First-principles data

Formula, Space group, Method, Remark, Total magnetic moment per atom [μB/atom], experiment
Sr4Fe6PoO12Te, I4mm, r²SCAN, -, 0.0, -
CrGeTe3, Fdd2, r²SCAN+rVV10, -, 0.6, "CrGeTe3 (layered van der Waals honeycomb, R-3): saturation moment per atom 0.6 μB (single crystal, 2 K, isothermal magnetization)"
Th8SbAs3O4N4, P3m1, r²SCAN+rVV10, -, 0.0, -
triclinic TiMo2Te4, "P-1, triclinic", r²SCAN+rVV10, the magnetic order is undecided, 0.0, -
tetragonal MnOF, "P-421m, tetragonal", r²SCAN+U, -, 1.3, -
rhombohedral Ni2HfZrS6, "R3, rhombohedral", r²SCAN+rVV10, -, 0.0, -
monoclinic Sc2Re, "Pm, monoclinic", r²SCAN, the magnetic order is undecided, 0.3, -
MgVO2, R-3m, r²SCAN, -, 0.0, -
rhombohedral Cu2FeGa3O7, "R3m, rhombohedral", r²SCAN+U+rVV10, -, 0.0, -
orthorhombic TiGaSn, "Pmmm, orthorhombic", r²SCAN, the magnetic order is undecided, 0.0, -
V3Mn4Ga, Im-3m, GGA-PBEsol, -, 0.2, -
CoPtGa2Te6, R3, r²SCAN+rVV10, the magnetic order is undecided, 0.0, -